compound	symmetry	system	method	remark	result	measured
GeSi₂N₄	I4̄2d	-	HSE06	-	calculated largest energy gap near the Fermi level 4.666 eV; calculated energy gap between occupied and unoccupied states 4.666 eV	-
In₂CS	R3m	(112̄0) surface, 7.7 Å thick film	PBE	-	nearest-neighbor distance averaged over all atoms 2.263 angstrom; film thickness (nucleus to nucleus) 6.101 angstrom; shortest interatomic distance d_min 2.133 angstrom	-
L12 Fe₃Ge	-	(111) surface, 4.1 Å thick film	PBE	doubtful: it includes the strain energy of another functional's geometry	γ_surf 1.50 J m-2	-
Ti₄PtAl₇	Pmmm	-	PBE	-	D(E) averaged from about 0.4 eV below to about 0.4 eV above EF 0.574 states/eV per atom	-
RuPdGe₂	Pmn2₁	(010) surface, 17.4 Å thick film	r²SCAN	-	calculated Eg 0.00 eV	-
gamma-gallium selenide	-	2D form, number of layers: 1	r²SCAN	-	ionisation energy 6.11 eV	GaSe (phase not stated): ionisation energy = 5.4 eV
CoNi3Si4	Pm	neutral Si-on-Ni antisite (site 3 of 3), 32-atom cell	r²SCAN	-	D(E) averaged from about 0.4 eV below to about 0.4 eV above EF 0.298 states/eV per atom	-
PtGa₂	I4/mmm	at a (001) biaxial strain of -0.8%	PBEsol	-	D(E) averaged from about 0.4 eV below to about 0.4 eV above EF 0.394 states/eV per atom	-
MgNiH2	P4/mmm	neutral Mg vacancy, under +1% of biaxial strain in the (001) plane (on the ordered crystal's own axes), 32-atom cell, from the pure elements	vdW-DF-cx	doubtful: it includes the strain energy of another functional's geometry	defect formation enthalpy ΔHf 1.37 eV	-
Ga₅P₂As₃	Cm	-	PBE	-	calculated largest energy gap near the Fermi level 0.586 eV; calculated energy gap between occupied and unoccupied states 0.586 eV	GaAs0.6P0.4 (alloy, F-43m): band gap = 1.91 eV (300 K)
SnGe3C4	Pm	Li substituting for Ge (site 1 of 3), 1 in 12	PBEsol	doubtful: it includes the strain energy of another functional's geometry	ΔE_sub 0.77 eV	-
Ta₃Ga₂	-	(100) thin film, around 10 angstroms thick, outermost gallium swapped out for boron	PBEsol	-	vacuum work function 4.29 eV	-
GaAl₂As₃	Imm2	(100) surface, 4.0 Å thick film	HSE06	-	calculated Eg 2.57 eV	-
InGaS₂	-	neutral missing Ga atom (v_Ga) in a sheet, supercell size: 36 atoms	PBE+D3	doubtful	vacuum work function 6.01 eV	-
CsRb	Pm3̄m	-	PBE	-	calculated Eg 0.00 eV	-
hcp ruthenium	-	(0001) surface, 4.2 Å thick film	WC	-	calculated Eg 0.00 eV	bulk Ru (hexagonal, P63/mmc): band gap = 0 eV (a metal, no gap)
PtNi₇	C2/m	-	AM05	-	D(E) averaged from about 0.4 eV below to about 0.4 eV above EF 1.526 states/eV per atom; degree of spin polarisation around EF -59.79 %; largest local spin magnetic moment μ_spin 0.696 μB	-
PtNiAl₂	P2₁	-	PBE	doubtful	D(E) averaged from about 0.2 eV below to about 0.2 eV above EF 0.225 states/eV per atom	-
t-selenium	-	-	LDA	-	calculated largest energy gap near the Fermi level 0.225 eV; calculated energy gap between occupied and unoccupied states 0.225 eV	band gap = 1.89 eV (300 K)
Nb₃VS₄Se₄	-	2D form	PBE	doubtful	magnetization M 0.17 Bohr magnetons per atom	-
IrNi₇Ge₂Si₆	Pm	neutral Si antisite on the Ge site (Si_Ge) (next to 1 Ir, 5 Ni and 2 Si), supercell size: 32 atoms	PBE	-	mean radial displacement of the defect's first coordination shell (positive outward) -0.042 angstrom; max. displacement of host atoms 0.073 angstrom	-
hafnium disilicide (HfSi₂)	C2/c	-	r²SCAN	-	a 3.656 angstrom; cell parameter along the b axis 14.60 angstrom; lattice constant c 3.638 angstrom	-
NbTaC₂	P4/mmm	(110) surface, 11.1 Å thick film	PBEsol	-	vacuum work function 3.70 eV	-
In4AlP5	R3m	(11-20) surface, 6.2 Å film	PBE	-	ionisation energy 5.34 eV	-